In the lab, ZnO (P63mc) shows a band gap of 3.37 eV (powder, 10 K, photoluminescence).
Q: What does HSEsol give for zinc(II) oxide?
A: The computed energy band gap is 2.5 eV.